HISS run on Mg2Pb3S3Se2 in R-3m finished: theoretical bandgap energy = 1.21 eV
DFT-r2SCAN run on SrMg₂TeO₆ in R3̄, No. 148, under 5 GPa pressure finished: theoretical bandgap energy = 4.13 eV
GW (G₀W₀@r²SCAN) run on PdSe2Br6 in P-1, at 1 GPa finished: theoretical bandgap energy = 2.14 eV
HSE06+D3(BJ) run on BSe in R3̄m, No. 166, (0001)-plane biaxial strain: +2% finished: theoretical bandgap energy = 2.49 eV
optB86b-vdW run on ZnAs in P-1 finished: theoretical bandgap energy = 0.00 eV; vs measured: ZnAs (Pbca): band gap 0.9 eV (diffuse reflectance)
DFT-HSE06 run on TiSi₃O₈ in P4̄, No. 81 finished: theoretical bandgap energy = 6.35 eV
optB88-vdW run on AgGaTe₂ in I4̄2d, No. 122 (remark: doubtful: the gap is so narrow that the bands may be crossed or inverted) finished: theoretical bandgap energy = 0.02 eV; vs measured: band gap 1.32 eV (chalcopyrite, 298 K, direct)
DFT-r2SCAN run on Mo₅Al in Cmmm, No. 65 finished: theoretical bandgap energy = 0.00 eV
WC run on ScAl₂N₃ in P6̄m2, No. 187, +1.5% [11̄00] uniaxial strain, lateral dimensions fixed finished: theoretical bandgap energy = 2.34 eV
TASK run on CaZn₂P₂ in P3̄m1, No. 164 finished: theoretical bandgap energy = 1.57 eV
DFT-HSE06 run on BeZn₄S₃Te₂ in R3m, No. 160, (101̄0)-plane biaxial strain: +2% finished: theoretical bandgap energy = 1.13 eV
DFT-PBEsol run on In₂Al₃As₂Sb₃ in R3m, No. 160, (0001)-plane biaxial strain: -1.5% finished: theoretical bandgap energy = 0.26 eV
HSEsol run on AlSb in P63/mmc, +2% biaxial strain in the (0001) plane finished: theoretical bandgap energy = 0.00 eV; vs measured: unstrained AlSb (F-43m): band gap 1.6 eV (300 K)
HSEsol run on Nb3Cu2 in I4/mmm finished: theoretical bandgap energy = 0.00 eV
DFT-HSE06 run on Ga2Al3P4As in Imm2 finished: theoretical bandgap energy = 2.19 eV
DFT-HSE06 run on LaYSe₄ in C2/m, No. 12 finished: theoretical bandgap energy = 2.39 eV